DFT results

Compound, Space group, System, measured, Method, Remark, Result
ordered WGe₀.₅Si₁.₅, Cmmm, "neutral W-site vacancy (next to 10 Si), 24-atom simulation cell, with respect to the elemental phases", -, PBEsol, -, defect formation enthalpy ΔHf 3.5 eV
AlVSe₄, P2/m, -, -, optB86b-vdW, doubtful: it includes the strain energy of another functional's geometry, E_form -0.6 eV per atom
Na₂PS₃(110) slab, C2/m, 5.6 Å thick film, -, PBEsol, -, VBM depth below vacuum 5.0 eV
L10 FePt, P4/mmm, -, net moment = 1.7 μB/atom, WC, -, net magnetization 1.6 μ_B/atom
Ba₂N, R3̄m, "neutral Ba-site vacancy, in the barium-rich limit, using a cell of 36 atoms", -, PBEsol, -, defect formation enthalpy ΔHf 1.0 eV
NiMg(110) slab, Pm3̄m, 8.5 Å thick film, -, LDA, -, work function Φ 3.8 eV
Li2AlInTe4, I-4, -, -, MACE-MPA-0 (machine-learned potential), -, cell volume per atom 32 A^3/atom
olivine LiFeAsO₄, Pnma, -, -, PBE, not the ground state, calculated density 4.165 g/cc; ⟨dNN⟩ 1.825 Å; unit cell dimension a 10.68 Å; cell parameter along the b axis 6.112 Å; unit-cell parameter c 4.926 Å; average nearest-neighbor distance around Fe (CN = 6) 2.171 Å
In2SeS, P-3m1, "neutral Se vacancy, 32-atom cell, from the pure elements", -, PBEsol+D3(BJ), doubtful: it includes the strain energy of another functional's geometry, defect formation enthalpy ΔHf 2.3 eV
fluorite-type CoSi₂, Fm3̄m, -, -, r2SCAN, -, N(E) within ~0.4 eV of EF 0.323 states/eV per atom
MoSSe, P6₃mc, -, -, PET-MAD-S 1.6+D3(BJ) (machine-learned potential), -, cell volume per atom 19 A^3/atom
zinc blende BAs, -, -, "shear modulus = 128 GPa (zincblende, single crystal, averaged), Young's modulus = 388 GPa (cubic, single crystal), C11 = 285 GPa (cubic, single crystal, 298 K), C12 = 79.5 GPa (zinc blende, single crystal, from C11 and literature bulk modulus), C44 = 149 GPa (zinc blende, single crystal, 300 K, picosecond ultrasonics with literature bulk modulus), Poisson's ratio = 0.22 (cubic)", PBEsol, -, VRH shear modulus G 127.9 GPa; VRH-averaged elastic modulus E 294.5 GPa; C11 277.0 GPa; C12 72.90 GPa; C44 148.7 GPa; Poisson's ratio (Voigt–Reuss–Hill average) 0.152
NbMoN2, P-6m2, "(11-20) surface, 7.3 Å film", -, PBEsol, -, ⟨dNN⟩ 2.077 Å; slab thickness between the outermost nuclei 5.833 Å; minimum nearest-neighbour distance 2.013 Å
rh-In₂O₃(0001) slab, -, 9.7 Å thick film, "bulk In2O3 (corundum type, R-3c): band gap = 3.0 eV (approximate)", PBEsol, -, computed bandgap 1.4 eV
MgZnO2, P3m1, "(11-20) surface, 4.9 Å film", -, PBE, -, VBM depth below vacuum 5.5 eV
ordered Ga₀.₅Al₀.₅P, R3m, "Ge substituting for P (next to 1 Al and 3 Ga), biaxial ε∥ = +4.5% in (0001) ({111} in cubic indices), 1/14 substitution", -, LDA, doubtful, total magnetization of the cell 0.000 Bohr magnetons; maximum local spin moment 0.000 Bohr magnetons
CaMgScGe₂, Cmmm, -, -, PET-OMat-S (machine-learned potential), -, cell volume per atom 22 A^3/atom
ScGa₂Al₃N₆, C2/m, "neutral N-site vacancy (site 2 of 2), 36-atom simulation cell, with respect to the elemental phases", -, PET-OMat-S (machine-learned potential), -, defect formation enthalpy ΔHf 3.2 eV
ordered W₀.₅Mo₀.₅(010) slab, Cmmm, 6.7 Å thick film, -, PBE+rVV10L, -, computed bandgap 0.0 eV
PbSnSSe(112̄0) slab, R3m, 10.7 Å thick film, -, PBE, -, VBM depth below vacuum 4.4 eV
ZrNbC₂(112̄0) slab, R3̄m, 8.1 Å thick film, -, PBE, -, work function Φ 3.5 eV
In₆Ga₄Al₂As₉N₃, P3m1, -, -, PBEsol, -, cell volume per atom 22 A^3/atom
MgO(110) slab, -, 8.9 Å thick film, "bulk MgO (rock salt, Fm-3m): band gap = 7.83 eV", HSE06@PBE, -, computed bandgap 3.7 eV
NiAl2, Immm, "(001) surface, 12.0 Å film", -, PBE, -, work function Φ 4.1 eV